Simulation summary

Within DFT-PBEsol, Mn<sub>2</sub>NiPtSb<sub>2</sub> (P-62m, no. 189) is found to have a calculated band gap E<sub>g</sub> of 0.00 eV.
AlO<sub>4</sub>Ta (P-4m2, no. 115) was studied in r²SCAN+D3(BJ), where its calculated lowest direct band-gap energy E<sub>dir</sub> equals 3.530 eV.
Al<sub>3</sub>GaN<sub>4</sub> (P-43m, no. 215) was studied in PBEsol0, where its calculated lowest direct band-gap energy E<sub>dir</sub> equals 5.303 eV. In the lab, Al0.75Ga0.25N (alloy, wurtzite, P63mc) shows a band gap of 5.25 eV (film, 300 K, deep-UV photoluminescence).
BaSrIrO4 (I4mm) (+2.4% biaxial strain in the (001) plane) was studied in DFT-r2SCAN, where its atomic volume equals 15.1 Å³ per atom.
Within DFT-PBE, a two-dimensional structure of HfTe<sub>5</sub> (+1.5% in-plane biaxial strain) (remark: doubtful: the k-points may have missed a band edge, or a crossing of bands) is found to have an E<sub>vac</sub> − E<sub>VBM</sub> of 4.61 eV.
Within DFT-PBE, O<sub>6</sub>PbRe<sub>2</sub> (R-3m, no. 166) ([0001] axis strained uniaxially by -1.2%) is found to have a mean density of states in a window of roughly ±0.4 eV centred on E<sub>F</sub> of 0.411 states/eV per atom and an applied uniaxial stress (σ > 0 for tension) of -4.912 GPa.
Within MACE-MPA-0 (machine-learned potential), Ca4SbB3O10 (Cm) is found to have an atomic volume of 13.1 Å³ per atom.
Within PBE+SOC, a two-dimensional structure of Te<sub>2</sub>W (+1.5% in-plane biaxial strain) is found to have an effective mass of electrons of 0.36 m₀.